Mo3Se2Te6Zr (space group #156); rev-vdW-DF2; formation energy: -0.44 eV per atom
Sn3InN2 (space group P63/mmc), at 16 GPa; r²SCAN; density of states within about 0.4 eV of the Fermi level: 0.240 states/eV per atom
In7Te10 (space group #155), at 4.5 GPa; r²SCAN; volume: 32.4 Å³ per atom [observed: In7Te10 (R32) at ambient pressure: volume = 35.52 Å³/atom (diffraction)]
Fe7InCN (space group P4/nmm); PBEsol+DMFT; largest lasting moment of a d shell in the paramagnet: 2.702 μB; largest instantaneous moment of a d shell: 2.885 μB
Mo2NbO6Ti (space group #146), at 10 GPa; MS0; density of states within about 0.2 eV of the Fermi level: 0.253 states/eV per atom; spin polarisation near the Fermi level: -63.32 %; largest spin moment on one atom: 1.705 μB
InGaCl6 (space group C2); r²SCAN; calculated band gap: 4.32 eV
Cs3BiBr6 (space group Fm-3m); PBEsol; formation energy: -1.49 eV per atom
Al4As6B3Bi (space group #44); r²SCAN; volume: 19.8 Å³ per atom
CdCl6Si (space group #148); SevenNet-0+D3(BJ) (machine-learned potential); bulk modulus: 29 GPa
MoRu4Ti5 (space group #123); MACE-MPA-0 (machine-learned potential); formation energy: -0.64 eV per atom
CoPtTi6 (space group #139), -2% (001) biaxial strain; r²SCAN+SOC (remark: doubtful: the average over energy may be far from the value at the Fermi level itself, and can even change the other way); density of states within about 0.2 eV of the Fermi level: 1.156 states/eV per atom
Mn2CoS2O4 (space group Cm), -1.6% uniaxial strain along [010]; rVV10; density of states within about 0.2 eV of the Fermi level: 0.406 states/eV per atom; spin polarisation near the Fermi level: 77.57 %; largest spin moment on one atom: 2.573 μB; energy relative to the unstrained cell: 0.793 meV/atom; uniaxial stress, positive in tension: -1.804 GPa
C4H12F4O2S2Sn2 (space group #2), at 6 GPa; r²SCAN+D3(BJ); longest distance from S to its first shell of neighbours: 1.535 Å; change in volume: -21.48 %
EuO6SrTi2 (space group #121), +1.5% (001) biaxial strain; LDA; net magnetic moment: 0.68 μB per atom
Ru4RhNi (space group P3m1), at 2.5 GPa; r²SCAN; density of states within about 0.2 eV of the Fermi level: 0.973 states/eV per atom
Pt6SnW (space group #123); AM05; density of states within about 0.2 eV of the Fermi level: 0.825 states/eV per atom
Ir4Mn3 (space group #139); PBEsol; density: 17.59 g/cm³; mean distance to the nearest neighbour: 2.533 Å; lattice constant a: 2.638 Å; lattice constant c: 25.34 Å; mean distance from the Mn site to its 12 nearest neighbours: 2.565 Å
FeInO4 (space group #14), in the RuInO4 lattice; PBEsol; density of states within about 0.4 eV of the Fermi level: 0.319 states/eV per atom; spin polarisation near the Fermi level: -23.27 %; largest spin moment on one atom: 2.220 μB
CuGa2Ti6 (space group #189), in the Sc6CuGa2 lattice; PBEsol; density of states within about 0.2 eV of the Fermi level: 1.444 states/eV per atom
AlCuS2 (space group #160); HSE06; calculated band gap: 0.88 eV [observed: AlCuS2 (chalcopyrite, I-42d): band gap = 3.49 eV]
cubic antiperovskite Ba3OSn, ε_[001] = -1.5%, uniaxial; MACE-MPA-0 (machine-learned potential); lowest optical phonon at the zone centre (negative if imaginary): 42.28 cm⁻¹
C11H13ClN2O (space group #2); B3PW91; calculated smallest direct gap: 4.555 eV
BeHg3S4 (space group P-43m), -1.2% biaxial strain in the (001) plane; HSE06; calculated smallest direct gap: 1.533 eV; hole mass (harmonic mean over directions): 0.827 m_e; energy relative to the unstrained cell: 1.510 meV/atom; mean in-plane stress, positive in tension: -0.894 GPa
HfO8V2Zr (space group #89); PBEsol; volume: 10.2 Å³ per atom
Rb2CdTiO4 (space group I-4), on the lattice of K2CdTiO4; r²SCAN; mean distance to the nearest neighbour: 2.090 Å; mean distance from the Rb site to its 4 nearest neighbours: 2.767 Å
ZrNbCAs (space group P-3m1), P-3m1 order with 15% unlike pairs; r²SCAN+rVV10; density of states within about 0.4 eV of the Fermi level: 0.346 states/eV per atom
Ba2IrLaO6 (space group #12), -0.5% (001) biaxial strain; PBEsol; density of states within about 0.2 eV of the Fermi level: 0.351 states/eV per atom; spin polarisation near the Fermi level: -90.84 %; largest spin moment on one atom: 0.838 μB; energy relative to the unstrained cell: 0.378 meV/atom; mean in-plane stress, positive in tension: -0.692 GPa
scheelite-type O4VY, at 1.5 GPa; r²SCAN0; calculated smallest direct gap: 5.552 eV [observed: O4VY (I41/amd) at ambient pressure: band gap = 3.78 eV (optical absorption)]
Mo5NbW4 (space group #123); rSCAN (remark: doubtful); density of states within about 0.2 eV of the Fermi level: 0.581 states/eV per atom
BiDy2O2 (space group #139), at 10 GPa; PBEsol; lattice constant a: 3.734 Å; lattice constant c: 12.51 Å; density: 10.78 g/cm³; mean distance to the nearest neighbour: 2.402 Å; shortest distance from Dy to its first shell of neighbours: 2.172 Å; longest distance from Dy to its first shell of neighbours: 2.172 Å [observed: BiDy2O2 (ThCr2Si2 type, I4/mmm) at ambient pressure: a = 3.882, c = 13.27 Å (polycrystal, nominal O amount 1.4, powder XRD Rietveld)]
FeCoPtPd (space group Pmmm), on the lattice of FeCoPtNi; MS2; net magnetic moment: 1.38 μB per atom
Cu2CdGeSe2Te2 (space group Fmm2); r²SCAN; density of states within about 0.2 eV of the Fermi level: 0.031 states/eV per atom